Computed values

Q: What does HSE12 give for Mg2SeTe (R3m) (-2.4% biaxial strain parallel to (0001))?
A: The calculated smallest direct gap is 2.785 eV, the energy relative to the unstrained cell is 8.749 meV/atom and the mean in-plane stress, positive in tension is -1.995 GPa.

Q: What does GGA-PBEsol give for SiO2 (I-42d) ([110] axis strained uniaxially by +1%)?
A: The calculated smallest direct gap is 5.784 eV.
Experiment gives unstrained SiO2 (P42/mnm) an optical gap of 8.75 eV (single crystal, 290 K, optical absorption threshold).

Task: estimate the r2SCAN+rVV10 result for GaBi3SeTe5 (Pm).
Answer: calculated smallest direct gap 0.729 eV

Q: What does r2SCAN+SOC give for Sn3CdSSe3 (R3m)?
A: The calculated smallest direct gap is 0.378 eV.

Task: estimate the evGW@r2SCAN result for γ-InSe (R3m) (+3.38% shear strain between [1-100] and [11-20]).
Answer: calculated smallest direct gap 1.525 eV
When unstrained InSe (rhombohedral, R3m) is measured, the smallest direct gap is 1.35 eV.

Q: What does HSE06 hybrid DFT give for K2NaLiSSe (Pmm2) (+1% biaxial strain in the (100) plane, other dimensions held)?
A: The calculated smallest direct gap is 3.437 eV.

Task: estimate the BLYP result for ScIn3AlN5 (R3m).
Answer: calculated smallest direct gap 0.755 eV

Task: estimate the HSE06 hybrid DFT result for LaLuO3 (P-6m2).
Answer: calculated smallest direct gap 3.493 eV
When LaLuO3 (Pnma) is measured, the optical gap is 5.6 eV (at an unstated temperature, on a single crystal).

Task: estimate the HSE06 hybrid DFT result for GaAl4PAs4 (Imm2) (at a pressure of 1.5 GPa).
Answer: calculated smallest direct gap 2.166 eV

Task: estimate the HSE06 hybrid DFT result for Na2O (Pnma).
Answer: calculated smallest direct gap 3.492 eV

Q: What does DFT-LDA give for Cu3AgCl4 (I-42m) (-1.6% biaxial strain in the (001) plane)?
A: The calculated smallest direct gap is 0.281 eV.

Task: estimate the r2SCAN+D3(BJ) result for alpha-CO (P213) (at 1.5 GPa).
Answer: calculated smallest direct gap 6.111 eV